Q: What does optB86b-vdW give for ordered Ta0.5Nb0.5C [Pmm2]?
A: The density of states within about 0.2 eV of the Fermi level is 0.809 states/eV per atom and the mean Fermi velocity is 3.542 10⁵ m/s.

Task: estimate the DFT (r2SCAN) result for Nb1 O6 Pb2 Sc1 [Amm2].
Answer: volume 14.0 Å³/atom

Task: estimate the PET-MAD-S 1.6+D3(BJ) (machine-learned potential) result for Cd1 Hg1 S1 Se1 [P3m1].
Answer: shear modulus (Hill average) 14.55 GPa, Young's modulus (Hill average) 40.03 GPa, elastic constant C11 74.25 GPa, elastic constant C12 45.34 GPa, elastic constant C13 40.00 GPa and elastic constant C33 83.83 GPa

Task: estimate the LDA+U result for grattarolaite (Fe3PO7) ((0001) in-plane biaxial strain of -2.4%) (remark: not the ground state).
Answer: computed band gap 1.64 eV

Q: What does DFT-PBE give for CdZnO2 [Pmc21] (+1.5% uniaxial strain along [100], other dimensions held)?
A: The energy relative to the unstrained cell is 1.289 meV/atom and the uniaxial stress, positive in tension is 2.115 GPa.

Task: estimate the DFT-PBEsol result for Ag5 As1 [R32].
Answer: volume 17.0 Å³/atom

Task: estimate the PBE+D3(BJ) result for Bi5 Sb1 Te6 [P3m1] (remark: doubtful: the gap is so narrow that the bands may be crossed or inverted).
Answer: computed smallest direct gap 0.117 eV

Q: What does Stillinger-Weber (force field) give for ZnHgTe2 [R3m]?
A: The volume is 30.9 Å³/atom.

As measured, unstrained Ba2 O6 Ti1 Zr1 (alloy, Pm-3m) has a band gap of 3.3 eV (diffuse reflectance).
Task: estimate the r2SCANh result for Ba2 O6 Ti1 Zr1 [P4/mmm] (uniaxial [110] strain of +1.5%).
Answer: computed band gap 2.93 eV

Task: estimate the DFT (LDA) result for Ir2 Ru1 Si6 [I4/mmm].
Answer: computed band gap 0.00 eV

Q: What does DFT-PBEsol give for ordered Cd0.5Zn0.5S [P3m1] (ε = +2% along [0001], all other strain components zero)?
A: The energy relative to the unstrained cell is 3.009 meV/atom and the uniaxial stress, positive in tension is 2.479 GPa.

In experiments on unstrained NiSi (Pnma), the density is 5.927 g/cm³ (X-ray).
Task: estimate the DFT-PBEsol result for B20 nickel monosilicide (uniaxial [001] strain of +2.4%).
Answer: density 6.438 g/cm³, mean distance to the nearest neighbour 2.347 Å, shortest distance from Ni to its first shell of neighbours 2.347 Å, longest distance from Ni to its first shell of neighbours 2.443 Å and mean transverse strain -1.028 %